How well do first-principles methods describe C20H22CuO4 (P-1)?

Volume. Calculations give 8.75 Å³/atom with r²SCAN+rVV10. Experiment gives 9.38 Å³/atom (200 K, diffraction) and 9.81 Å³/atom (298 K, diffraction).